crystal, symmetry, functional, enthalpy of formation [eV per atom], measured
orthorhombic dimolybdenum carbide, -, "MACE-MPA-0 (a learned potential that was trained on PBE), at its own relaxed structure and not DFT's", -0.12, "formation enthalpy -52.3 kJ/mol (orthorhombic, 298 K)"
Na2Ta4O11, R-3c, revPBE+D3, -2.66, -
Ni2SiO4, Fd-3m, PBEsol, -1.55, "formation enthalpy -1390 kJ/mol (powder, 298.15 K)"
B3 beryllium sulfide, -, MS2, -1.23, "formation enthalpy -233 kJ/mol (298 K, thermochemical tables)"